With DFT-HSE06, we obtain for rhombohedral LaAlO3 (R-3c) a calculated energy band gap of 5.26 eV. In the lab, LaAlO3 (R-3c) shows a band gap of 5.6 eV (single crystal, optical measurement).

Calculations on the strontium ruthenium germanide SrRu2Ge2 (I4/mmm) with DFT-r2SCAN yield a calculated energy band gap of 0.00 eV.

Calculations on the lead tin oxide PbSn4O9 (C2) with DFT-r2SCAN yield an average electron effective mass of 1.41 m_e.

Calculations on ordered In0.25Al0.75As0.25Sb0.75 (Cm) (at 1 GPa) with DFT-PBEsol (remark: without LO-TO splitting) yield a highest-frequency Γ mode without LO–TO splitting of 353 cm^-1.

Calculations on intermetallic NbW5 (P-3m1) with DFT-HSE06 yield a mean atomic volume of 16.1 Å3/atom.

Calculations on SnPb7Si4 (P1) with rev-vdW-DF2 (remark: doubtful: it includes the strain energy of another functional's geometry) yield a ΔHf of 0.28 eV per atom.

With r²SCAN+SOC, we obtain for intermetallic Ag5Al (P4/mmm) (at 1.5 GPa) a calculated energy band gap of 0.00 eV.

Calculations on S2 Se1 Sr3 (P-3m1) with PET-MAD-S 1.6 (machine-learned potential) (remark: without LO-TO splitting) yield a highest-frequency Γ mode without LO–TO splitting of 263 cm^-1.

Calculations on zinc-blende CdSe (F-43m) ((110) in-plane biaxial strain of +2%) with PBE0 yield a calculated smallest valence-to-conduction band gap at the same k-point of 1.709 eV. Experiment gives unstrained CdSe (zincblende, F-43m) a band gap of 1.7 eV (300 K).

Calculations on Ti5Ta (P-62m) with PET-OMat-S (machine-learned potential) yield a mean atomic volume of 17.4 Å3/atom.

With DFT-r2SCAN, we obtain for intermetallic MnFeZn4 (P4/mmm) (+1.6% uniaxial strain parallel to [100]) a D(E) averaged from about 0.2 eV below to about 0.2 eV above EF of 0.434 states/eV per atom, a spin polarization near the Fermi level of -45.17 %, a maximum site-projected spin moment of 3.899 μB, a strain energy per atom of 1.353 meV atom⁻¹ and a tension-positive uniaxial stress of 1.955 GPa.

Calculations on H1 S2 Sb1 (C2/m) ((010) in-plane biaxial strain of +0.8%) with rVV10 yield a strain energy per atom of 0.361 meV atom⁻¹ and an average in-plane normal stress (+ tensile, − compressive) of 0.323 GPa.

With DFT-PBEsol, we obtain for NaAg4Br5 (I4/mmm) (on the lattice of NaAg4Cl5) (remark: without LO-TO splitting) a highest-frequency Γ mode without LO–TO splitting of 232 cm^-1.

Calculations on the iridium carbide IrC (P6_3/mmc) with DFT-r2SCAN yield a mass density of 16.72 g cm⁻³, an average nearest-neighbour interatomic distance of 2.029 Å, a lattice parameter a of 3.625 Å, a lattice constant c of 3.566 Å and a C-site bond length averaged over the 2 nearest neighbours of 1.783 Å.

With optB86b-vdW+U, we obtain for the magnesium zinc tin oxide Mg2ZnSn3O6 (Fmm2) a calculated energy band gap of 1.74 eV.

With SCAN+rVV10, we obtain for S3 Se2 Sn3 Te1 (R3) (remark: doubtful) a hole conductivity effective mass (directional harmonic mean) of 0.703 m_e.

Calculations on Sc3Ir2Cu (P4/mmm) with DFT-PBEsol yield a lowest zone-centre optic mode frequency (negative when imaginary) of 80.65 cm^-1, a phonon-induced electrical resistivity parallel to the basal plane at room temperature of 13.44 μΩ cm, a ρc (phonon-limited, 300 K) of 9.821 μΩ cm, a λ of 0.256 and a conduction-electron mean free path at room temperature of 14.27 nm.

With DFT-PBEsol, we obtain for InSbTe2 (P4/mmm) a mean atomic volume of 30.0 Å3/atom.

Calculations on O8 P2 Sr1 Ti1 (C2/m) with DFT-PBEsol (remark: without LO-TO splitting) yield a highest-frequency Γ mode without LO–TO splitting of 1170 cm^-1.

With HISS, we obtain for ScGaZnO4 (R3m) (+1.5% biaxial strain in the (0001) plane, other dimensions held) a calculated energy band gap of 5.04 eV.

With DFT-PBEsol, we obtain for intermetallic Zr6WPt (I4/mmm) (-0.8% uniaxial strain parallel to [110]) a lowest zone-centre optic mode frequency (negative when imaginary) of 98.56 cm^-1.

Calculations on C2 In1 P1 Ta4 (P-6m2) with HSEsol (remark: without LO-TO splitting) yield a highest-frequency Γ mode without LO–TO splitting of 684 cm^-1.

With PBEsol+SOC, we obtain for VTl2F4 (I4/mmm) a net magnetic moment μ of 0.41 μ_B/atom.

With PET-MAD-S 1.6 (machine-learned potential), we obtain for Bi2 Cd1 Ge1 (I-42d) a lowest zone-centre optic mode frequency (negative when imaginary) of 23.75 cm^-1.